Calculated properties

Calculations on CsYTe2O6 (P-3, #147) with HSE06 yield a calculated bandgap of 4.70 eV. With GW (G0W0@r2SCAN), we obtain for Na2Sr2Ti4VSi2O20P (Pc, #7) a calculated bandgap of 5.52 eV. With r2SCAN, we obtain for IrCaGe3 (I4mm, #107) a calculated bandgap of 0.00 eV. Calculations on Sn3Tl4Se5 (P-3m1, #164) with HSE06 yield a calculated bandgap of 0.00 eV. With r2SCAN+rVV10, we obtain for Cs2KRhF6 (Fm-3m) a calculated bandgap of 2.78 eV. Calculations on HfGe2O6 (P-31m, #162) with HSE06 yield a calculated bandgap of 5.88 eV. With PBE0, we obtain for BeSrO2 (R-3c, #167) a calculated bandgap of 6.27 eV. With GW (G0W0@r2SCAN), we obtain for O3-RhNaO2 (R-3m, #166) a calculated bandgap of 2.98 eV. Experimentally, it has a band gap of 1.8 eV (298 K, UV-vis diffuse reflectance). With DD-r2SCANH with spin-orbit coupling, we obtain for Li6Zr4S11 (P-1) a calculated bandgap of 2.06 eV. Calculations on AlInBa2O5 (P6_3/mmc, #194) with HSE06 yield a calculated bandgap of 3.43 eV. With r2SCAN, we obtain for Nb2Ra2O7 (Cmc2_1, #36) a calculated bandgap of 3.39 eV. With HSE06, we obtain for CaIrO3-type Al2O3 (Cmcm, #63) a calculated bandgap of 6.55 eV. Measurements on Al2O3 (phase not stated) find a band gap of 8.8 eV (approximate). Calculations on GaGeSe (P63mc) with HSE06 with spin-orbit coupling yield a calculated bandgap of 0.94 eV. Calculations on Be3CdTe4 (I-42m, #121) with HSE06 yield a calculated bandgap of 2.73 eV. Calculations on SnF3 (Fm-3m, #225) with r2SCAN+rVV10 yield a calculated bandgap of 3.28 eV. With r2SCAN, we obtain for Zn2Si2O3(PO4)2 (C2) a calculated bandgap of 4.88 eV.